Sn5SSe2Te2 [R3m], on the lattice of Pb5SSe2Te2 / HSE06 / computed band gap: 0.51 eV
orthorhombic Hg3Se2Te [C222] / LC-ωPBE / computed band gap: 3.74 eV
tetragonal GaAlN2 (gallium aluminum nitride) [P-4m2], biaxially strained by +0.8% in the (001) plane / WC / computed band gap: 2.81 eV
orthorhombic Sc3InO (scandium indium oxide) [Pmmm] / HSE06 / computed band gap: 0.00 eV
Al5N2PAs2 [R3m] / HSE06 / computed band gap: 0.00 eV
Ta9Sn2Pb [C2/m] / HSE06 / computed band gap: 0.00 eV
trigonal ScGaAl2N4 (scandium gallium aluminum nitride) [P3m1], uniaxially strained by -1% along [0001] / r2SCAN0 / computed band gap: 5.16 eV
rhombohedral Li4NI [R-3m], constrained to the Li4NBr lattice / DD-RSH-CAM / computed band gap: 3.16 eV
monoclinic Rb2Cd2SSe2 [C2/m] / HSE06 / computed band gap: 2.25 eV
tetragonal InGa2AlAs4 (indium gallium aluminum arsenide) [P-42m] / PBEsol+D3(BJ) / computed band gap: 0.60 eV
tetragonal LaAlGe (lanthanum aluminum germanide) [I41md] / vdW-DF2 / computed band gap: 0.00 eV; vs observed: band gap = 0 eV (body-centred tetragonal, LaPtSi type, metallic, no gap)
HgSb2Se2Cl2 [C2/m], +2.4% biaxial strain in the (001) plane / evGW@r2SCAN / computed band gap: 1.84 eV
InGa2B2As5 [R3m], at 1.5 GPa / optB88-vdW / computed band gap: 0.00 eV
PdNi2Cd3 [P4/mmm] / PBEsol / computed band gap: 0.00 eV
Ga2AlBN4 [P-42m], -0.75% biaxial strain in the (001) plane / r2SCAN / computed band gap: 3.41 eV
hexagonal ScS (scandium sulfide) [P63/mmc] / PBEsol / computed band gap: 0.00 eV; vs observed: ScS (Fm-3m): band gap = 0 eV (a metal, no gap)